Computed values

| Formula | Space group | Case | lab value | Theory | Remark | Result |
|---|---|---|---|---|---|---|
| CoCu | C2/m | +1.6% uniaxial strain along [100] | - | DFT (PBE) | - | lattice parameter a 9.232 Å; b-axis length 2.501 Å; unit-cell edge length c 4.444 Å; density 8.834 g/cm^3; avg. NN distance r_NN 2.466 Å; minimum first-shell distance around Cu 2.483 Å |
| SrScCu10 | P6/mmm | - | - | DFT (PBE) | - | lattice parameter a 5.083 Å; unit-cell edge length c 8.202 Å; density 6.949 g/cm^3; avg. NN distance r_NN 2.574 Å; minimum first-shell distance around Sr 2.935 Å; maximum first-shell Sr–neighbour separation r_max 3.291 Å |
| TaVS5 | I4mm | - | - | DFT (PBEsol) | - | lattice parameter a 6.250 Å; unit-cell edge length c 11.08 Å; density 3.010 g/cm^3; avg. NN distance r_NN 2.210 Å; minimum first-shell distance around V 2.161 Å; maximum first-shell V–neighbour separation r_max 2.226 Å |
| ordered AlP0.875As0.125 | Pmm2, no. 25 | uniaxial strain ∥ [010]: +2% | - | DFT (PBE) | - | lattice parameter a 3.913 Å; b-axis length 7.986 Å; unit-cell edge length c 10.95 Å; density 2.464 g/cm^3; avg. NN distance r_NN 2.394 Å; minimum first-shell distance around P 2.384 Å |
| C49-TiSi2 | - | - | density = 3.9 g/cm³ (C49); TiSi2 (Cmcm): a = 3.55, b = 13.49, c = 3.55 Å (film, X-ray diffraction, on the paper's own axes) | DFT (PBE) | - | lattice parameter a 3.547 Å; b-axis length 13.56 Å; unit-cell edge length c 3.578 Å; density 4.017 g/cm^3; avg. NN distance r_NN 2.503 Å; minimum first-shell distance around Ti 2.589 Å |
| Ta5Nb5Si6 | I-4 | +0.8% biaxial strain in the (001) plane | - | DFT (PBE) | - | lattice parameter a 6.629 Å; unit-cell edge length c 11.85 Å; density 9.805 g/cm^3; avg. NN distance r_NN 2.583 Å; minimum first-shell distance around Nb 2.599 Å; maximum first-shell Nb–neighbour separation r_max 3.261 Å |
| NiAs-type MoN | - | biaxially strained by -1.5% in the (11-20) plane | unstrained MoN (hexagonal): density = 9.18 g/cm³ (theoretical (full) density) | DFT (PBE) | - | lattice parameter a 2.838 Å; unit-cell edge length c 5.600 Å; density 9.226 g/cm^3; avg. NN distance r_NN 2.160 Å; minimum first-shell distance around Mo 2.160 Å; maximum first-shell Mo–neighbour separation r_max 2.166 Å |
| ReFeAs | P-62m | at 2.5 GPa | - | DFT (PBE) | - | lattice parameter a 5.896 Å; unit-cell edge length c 3.904 Å; density 13.43 g/cm^3; avg. NN distance r_NN 2.329 Å; minimum first-shell distance around Fe 2.241 Å; maximum first-shell Fe–neighbour separation r_max 2.889 Å |
| PtSeTe | P3m1, no. 156 | under an applied pressure of 2 GPa | - | PBE+D3(BJ) | - | lattice parameter a 3.902 Å; unit-cell edge length c 4.808 Å; density 10.52 g/cm^3; avg. NN distance r_NN 2.599 Å; minimum first-shell distance around Se 2.577 Å; maximum first-shell Se–neighbour separation r_max 2.577 Å |
| HfTa3 | Cmmm, no. 65 | uniaxial strain ∥ [001]: +1.5% | - | DFT (PBEsol) | - | lattice parameter a 3.273 Å; b-axis length 4.722 Å; unit-cell edge length c 9.607 Å; density 16.14 g/cm^3; avg. NN distance r_NN 2.833 Å; minimum first-shell distance around Ta 2.820 Å |
| AsSbSTe2 | R3m, no. 160 | - | - | PBE+D3(BJ) | - | lattice parameter a 4.015 Å; unit-cell edge length c 28.45 Å; density 6.071 g/cm^3; avg. NN distance r_NN 2.830 Å; minimum first-shell distance around Sb 2.848 Å; maximum first-shell Sb–neighbour separation r_max 2.954 Å |
| SnSiO4 | P21 | +0.8% biaxial strain in the (100) plane | - | DFT (PBE) | - | lattice parameter a 7.541 Å; b-axis length 7.648 Å; unit-cell edge length c 7.658 Å; density 3.170 g/cm^3; avg. NN distance r_NN 1.744 Å; minimum first-shell distance around Si 1.628 Å |
| WNb2C3 | P-3m1 | -1% biaxial strain in the (0001) plane | - | DFT (PBE) | - | lattice parameter a 3.114 Å; unit-cell edge length c 7.761 Å; density 10.34 g/cm^3; avg. NN distance r_NN 2.203 Å; minimum first-shell distance around W 2.187 Å; maximum first-shell W–neighbour separation r_max 2.187 Å |
| VW2NbS8 | Pmm2, no. 25 | - | - | PBE+D3(BJ) | - | lattice parameter a 3.188 Å; b-axis length 11.88 Å; unit-cell edge length c 5.531 Å; density 6.089 g/cm^3; avg. NN distance r_NN 2.390 Å; minimum first-shell distance around V 2.352 Å |
| CrNbS4 | P-6m2, no. 187 | - | - | rVV10 | doubtful | lattice parameter a 3.241 Å; unit-cell edge length c 12.13 Å; density 4.108 g/cm^3; avg. NN distance r_NN 2.417 Å; minimum first-shell distance around S 2.359 Å; maximum first-shell S–neighbour separation r_max 2.475 Å |
| Pr12Ni6Pb | Im-3, no. 204 | - | - | DFT (PBE) | - | lattice parameter a 10.16 Å |
| Ni3Sn4 | C2/m, no. 12 | biaxially strained by +1.6% in the (010) plane | Ni3Sn4 (C2/m): a = 12.214, b = 4.06, c = 5.219 Å (diffraction, on the paper's own axes); unstrained Ni3Sn4 (C2/m): density = 8.65 g/cm³ (298 K) | DFT (PBEsol) | - | lattice parameter a 12.29 Å; b-axis length 3.968 Å; unit-cell edge length c 5.262 Å; density 8.730 g/cm^3; avg. NN distance r_NN 2.576 Å; minimum first-shell distance around Ni 2.539 Å |
| W3MoS8 | P-6m2 | at 3 GPa | - | PBE+D3(BJ) | - | lattice parameter a 3.128 Å; unit-cell edge length c 23.50 Å; density 7.539 g/cm^3; avg. NN distance r_NN 2.396 Å; minimum first-shell distance around S 2.390 Å; maximum first-shell S–neighbour separation r_max 2.398 Å |
| Au5Ag6In3 | P3m1, no. 156 | - | - | DFT (PBEsol) | - | lattice parameter a 2.991 Å; unit-cell edge length c 32.52 Å; density 13.03 g/cm^3; avg. NN distance r_NN 2.876 Å |
| ordered Mg0.5Zn0.5F2 | Cmmm, no. 65 | uniaxial strain ∥ [010]: -1.6% | - | DFT-LDA | - | lattice parameter a 6.471 Å; b-axis length 6.402 Å; unit-cell edge length c 3.071 Å; density 4.326 g/cm^3; avg. NN distance r_NN 1.954 Å; minimum first-shell distance around Mg 1.926 Å |
| ZrI4 | P-43m | - | ZrI4 (phase not stated): density = 4.793 g/cm³ | rev-vdW-DF2 | - | lattice parameter a 6.145 Å; density 4.285 g/cm^3; avg. NN distance r_NN 2.692 Å; minimum first-shell distance around Zr 2.692 Å; maximum first-shell Zr–neighbour separation r_max 2.692 Å |
| GeSiCSn | P3m1, no. 156 | - | - | DFT (PBEsol) | - | lattice parameter a 3.708 Å; unit-cell edge length c 6.182 Å; density 5.221 g/cm^3; avg. NN distance r_NN 2.103 Å |
| Ba3Mg2Zr3Sb10 | Amm2, no. 38 | - | - | DFT (PBE) | - | lattice parameter a 6.539 Å; b-axis length 16.63 Å; unit-cell edge length c 9.424 Å; density 6.327 g/cm^3; avg. NN distance r_NN 3.012 Å |
| SrHfBi2Sb2 | Aem2, no. 39 | biaxially strained by +3% in the (100) plane | - | DFT (PBEsol) | - | lattice parameter a 18.10 Å; b-axis length 6.383 Å; unit-cell edge length c 6.255 Å; density 8.525 g/cm^3; avg. NN distance r_NN 3.068 Å; minimum first-shell distance around Sr 3.350 Å |
| RbZn2BO3F2 | R32, no. 155 | - | - | r2SCAN meta-GGA | - | lattice parameter a 4.945 Å; unit-cell edge length c 20.48 Å; density 3.596 g/cm^3; avg. NN distance r_NN 1.772 Å |
| Li2Co12As3P4 | P-6 | - | - | DFT (PBE) | - | lattice parameter a 9.065 Å; unit-cell edge length c 3.517 Å |
| CuPt-ordered InGaP2 | R3m | at 3 GPa | - | DFT (PBEsol) | - | lattice parameter a 3.946 Å; unit-cell edge length c 19.45 Å; density 4.680 g/cm^3; avg. NN distance r_NN 2.373 Å; minimum first-shell distance around P 2.320 Å; maximum first-shell P–neighbour separation r_max 2.509 Å |
| PdSeS | P21/c, no. 14 | biaxially strained by -0.5% in the (001) plane | - | rev-vdW-DF2 | - | lattice parameter a 5.726 Å; b-axis length 7.359 Å; unit-cell edge length c 5.700 Å; density 6.014 g/cm^3; avg. NN distance r_NN 2.299 Å; minimum first-shell distance around Pd 2.373 Å |
| Ta2WPtSi4 | Pm, no. 6 | uniaxial strain ∥ [010]: +0.75% | - | DFT (PBE) | - | lattice parameter a 4.738 Å; b-axis length 4.213 Å; unit-cell edge length c 6.163 Å; density 11.66 g/cm^3; avg. NN distance r_NN 2.503 Å; minimum first-shell distance around W 2.473 Å |
| Ti4CdAlC2 | P-6m2, no. 187 | - | - | DFT (PBE) | - | lattice parameter a 3.082 Å; unit-cell edge length c 14.15 Å; density 5.062 g/cm^3; avg. NN distance r_NN 2.329 Å |
| InGaZnO4 | R3m | - | InGaZnO4 (amorphous): density = 5.9 g/cm³ (film, X-ray reflectivity) | DFT (PBE) | - | lattice parameter a 3.361 Å; unit-cell edge length c 26.15 Å; density 6.114 g/cm^3; avg. NN distance r_NN 2.012 Å; minimum first-shell distance around Zn 2.001 Å; maximum first-shell Zn–neighbour separation r_max 2.024 Å |
| Ba3HfPb2O9 | P4/mmm, no. 123 | under an applied pressure of 3 GPa | - | DFT (PBEsol) | - | lattice parameter a 4.212 Å; unit-cell edge length c 12.62 Å; density 8.516 g/cm^3; avg. NN distance r_NN 2.263 Å; average Pb-site bond length (6 nearest neighbors) 2.119 Å |